Computed values

calcium scandate (CaSc₂O₄) (Fd3̄m, no. 227) by r2SCAN -> total (electronic + ionic) dielectric constant 16.3
Ba₂TlSbO₆ (I4/m, no. 87), P = 12 GPa by PET-OMAD-S (machine-learned potential) -> V/N 13.7 A^3/atom
ScInN₂ (I4₁/amd, no. 141), under biaxial strain of -0.75% in the (001) plane by r2SCAN -> a 4.570 Å, cell length c 9.196 Å, ρ 6.495 g/cm³, mean nearest-neighbor separation 2.253 Å, shortest bond length from Sc to its first coordination sphere 2.242 Å, longest center-to-vertex distance in the Sc coordination polyhedron 2.286 Å
Ni₄SnSiO₈ (F4̄3m, no. 216) by AM05 -> maximum atom-resolved spin moment 1.537 Bohr magnetons
ZrMoCN (P6̄, no. 174) by BEEF-vdW -> calculated E_gap 0.00 eV
Zr₄S₂Se₅Te (P3m1, no. 156) by rVV10 (remark: without LO-TO splitting) -> maximum zone-center phonon frequency (no LO-TO splitting) 293 cm-1
LaYSc₂Sb₂ (Imma, no. 74) by r2SCAN -> N(E) within ~0.4 eV of E_F 0.891 states/eV per atom, maximum phonon frequency at Γ (simulation cell) 244.1 cm-1, energy relative to the composition-weighted average of YScSb and LaScSb in their P4/nmm forms 18.23 meV/atom
Sc₇AlN₈ (I4/mmm, no. 139) by PBEsol -> Hill shear modulus 164.9 GPa, E_Hill 393.6 GPa, elastic constant C11 415.7 GPa, elastic constant C12 107.9 GPa, elastic constant C13 114.8 GPa, elastic constant C33 422.1 GPa
ZrSn₃S₆Se₂ (C2/m, no. 12) by PET-OMat-S (machine-learned potential) -> B_0 35 GPa
indium vanadate-V by r2SCAN+rVV10 -> V/N 10.9 A^3/atom; vs experiment: InVO4 (Cmcm): volume = 13.53 Å³/atom (diffraction)
Sc₂In₂Y₃N₇ (R3m, no. 160) by r2SCAN+D3(BJ)-ATM -> calculated lowest direct bandgap 1.710 eV
Hf₃TiRh₂ (P4mm, no. 99) by HSE06 -> lowest zone-center optical phonon frequency (negative if imaginary) 64.62 cm-1
Mg₃HfTi₂N₆ (C2/m, no. 12) by HSE06 -> V/N 10.2 A^3/atom
LaAuGa2Al4 (P4/mmm) by HSE06 -> N(E) within ~0.2 eV of E_F 0.197 states/eV per atom, Hill shear modulus 45.09 GPa, E_Hill 115.7 GPa, elastic constant C11 121.4 GPa, elastic constant C12 73.33 GPa, elastic constant C13 63.41 GPa
RuPdP (P4/nmm), on the lattice of CoPdP by PBEsol -> (ρλ)_c 14.70 10⁻¹⁶ Ω m²
In2GaN3 (P-3m1), +1.5% uniaxial strain along [0001] by PET-OMat-S+D3(BJ) (machine-learned potential) -> E_strain 2.796 meV/atom, uniaxial stress σ (positive in tension) 5.082 GPa
CaZn₂GaSi (I4̄m2, no. 119), lattice parameters set to CaZn₂AlSi values by HSE06 -> calculated E_gap 0.00 eV
L12 FePd₃, P = 10 GPa by r2SCAN -> V/N 13.7 A^3/atom
Hg₄SnSe₅ (I4/mmm, no. 139) by LDA -> N(E) within ~0.2 eV of E_F 0.340 states/eV per atom
Sc₂WB₆ (P6/mmm, no. 191) by PBEsol -> formation energy from the elements -0.84 eV atom⁻¹
YKSe₂ (P3̄m1, no. 164) by LDA -> formation energy from the elements -1.78 eV atom⁻¹
ScPt₂Zn (I4/mmm, no. 139), uniaxial [100] strain of -1.5% by PBEsol -> lowest zone-center optical phonon frequency (negative if imaginary) 103.8 cm-1
GaAlSe₃ (Cc, no. 9), lattice parameters set to GaAlS₃ values by PBEsol -> calculated E_gap 1.15 eV
NaLiH₂S₂ (C2, no. 5) by r2SCAN -> m_e* 0.47 m0